Q: What does r2SCAN+D3(BJ)-ATM+SOC give for InGaAl2N4 (P-6m2, hexagonal) (4 GPa)?
A: The volume is 11.2 Å³ per atom.

Task: estimate the GGA-PBEsol result for WNbCo6 (P4/mmm, tetragonal).
Answer: volume 11.3 Å³ per atom

In the lab, Nb3Pb (Pm-3n) shows a volume of 18.30 Å³/atom (diffraction).
Q: What does GGA-PBE give for Nb3Pb (Pm-3m, cubic)?
A: The volume is 19.7 Å³ per atom.

Task: estimate the GGA-PBE result for WMoGeSi3 (P4mm, tetragonal) ((001) in-plane biaxial strain of +3.6%).
Answer: volume 14.9 Å³ per atom